Calculated properties

At the DFT (LDA) level, TiC₂ in #191 shows an electronic DOS in a window of about ±0.2 eV centered on the Fermi energy of 0.347 states/eV per atom and an average Fermi velocity of 4.904 10⁵ m/s.
At the PBE+D3 level, hcp Mg in P63/mmc (+1.5% biaxial strain in the (0001) plane) shows an electronic DOS in a window of about ±0.2 eV centered on the Fermi energy of 0.425 states/eV per atom, an average Fermi velocity of 9.222 10⁵ m/s, a polarization-averaged intraband plasma energy of 7.676 eV, an unscreened plasma energy in the basal plane of 7.585 eV, a free-carrier plasma energy in the c direction of 7.856 eV and a directionally averaged resistivity–mean free path product of 9.551 10⁻¹⁶ Ω m².
According to optB88-vdW, LuZnSn in #216 has an electronic DOS in a window of about ±0.2 eV centered on the Fermi energy of 0.561 states/eV per atom and an average Fermi velocity of 6.042 10⁵ m/s.
According to revPBE, rock-salt ScN in Fm-3m has an electronic DOS in a window of about ±0.2 eV centered on the Fermi energy of 0.021 states/eV per atom.
At the DFT (LDA) level, AlB2-type VB2 in P6/mmm shows an electronic DOS in a window of about ±0.2 eV centered on the Fermi energy of 0.385 states/eV per atom, an average Fermi velocity of 5.065 10⁵ m/s, a polarization-averaged intraband plasma energy of 6.217 eV, an unscreened plasma energy in the basal plane of 5.925 eV, a free-carrier plasma energy in the c direction of 6.764 eV and a directionally averaged resistivity–mean free path product of 6.991 10⁻¹⁶ Ω m².
At the DFT-PBE level, rock-salt ZrN in #225 (+2.25% shear strain between [110] and [001]) shows an electronic DOS in a window of about ±0.2 eV centered on the Fermi energy of 0.339 states/eV per atom, an average Fermi velocity of 9.892 10⁵ m/s, a polarization-averaged intraband plasma energy of 8.627 eV, a directionally averaged resistivity–mean free path product of 6.787 10⁻¹⁶ Ω m², a strain energy E_s of 2.332 meV atom⁻¹ and a shear stress τ of 2.734 GPa. As measured, ZrN (Fm-3m) has a plasma energy of 8.07 eV (at room temperature, by spectroscopic ellipsometry, on an epitaxial film).
According to DFT-PBEsol, CaF2-type PtAl₂ (+0.8% biaxial strain in the (110) plane) has an electronic DOS in a window of about ±0.2 eV centered on the Fermi energy of 0.394 states/eV per atom, an average Fermi velocity of 9.861 10⁵ m/s, a polarization-averaged intraband plasma energy of 7.978 eV, a directionally averaged resistivity–mean free path product of 8.181 10⁻¹⁶ Ω m², a strain energy E_s of 1.286 meV atom⁻¹ and a direction-averaged in-plane stress σ_ip (positive for tension) of 1.443 GPa.
At the DFT-r2SCAN level, LuAuGe in #186 (+4.5% biaxial strain in the (0001) plane) shows an electronic DOS in a window of about ±0.2 eV centered on the Fermi energy of 0.135 states/eV per atom, a strain energy E_s of 55.01 meV atom⁻¹ and a direction-averaged in-plane stress σ_ip (positive for tension) of 9.056 GPa.
According to DFT-r2SCAN, ZrSi2 in Fddd has an electronic DOS in a window of about ±0.2 eV centered on the Fermi energy of 0.308 states/eV per atom, a polarization-averaged intraband plasma energy of 5.558 eV and a directionally averaged resistivity–mean free path product of 12.99 10⁻¹⁶ Ω m².
According to PBE+SOC, D022 TaAl3 in I4/mmm has an electronic DOS in a window of about ±0.2 eV centered on the Fermi energy of 0.151 states/eV per atom and an average Fermi velocity of 3.291 10⁵ m/s.
According to DFT-r2SCAN, MoCo₂Al in #123 (on the lattice of NbCo2Al) has an electronic DOS in a window of about ±0.2 eV centered on the Fermi energy of 0.484 states/eV per atom, an average Fermi velocity of 3.838 10⁵ m/s, a polarization-averaged intraband plasma energy of 4.524 eV, an unscreened plasma energy in the basal plane of 4.660 eV, a free-carrier plasma energy in the c direction of 4.240 eV and a directionally averaged resistivity–mean free path product of 13.13 10⁻¹⁶ Ω m².
According to DFT-r2SCAN, CsCl-type MgSc has an electronic DOS in a window of about ±0.2 eV centered on the Fermi energy of 1.061 states/eV per atom and an average Fermi velocity of 3.626 10⁵ m/s.
At the optB86b-vdW level, ScLiGe in #186 shows an electronic DOS in a window of about ±0.2 eV centered on the Fermi energy of 0.230 states/eV per atom.
According to DFT-r2SCAN, shandite Ni₃Sn₂S₂ has an electronic DOS in a window of about ±0.2 eV centered on the Fermi energy of 0.436 states/eV per atom.
According to DFT-PBE, hcp Re in P63/mmc (+2.4% biaxial strain in the (0001) plane) has an electronic DOS in a window of about ±0.2 eV centered on the Fermi energy of 0.950 states/eV per atom, a strain energy E_s of 35.70 meV atom⁻¹ and a direction-averaged in-plane stress σ_ip (positive for tension) of 14.98 GPa.
At the WC level, NaCl-type LaS (+1% biaxial strain in the (001) plane) shows an electronic DOS in a window of about ±0.2 eV centered on the Fermi energy of 0.572 states/eV per atom and an average Fermi velocity of 6.909 10⁵ m/s.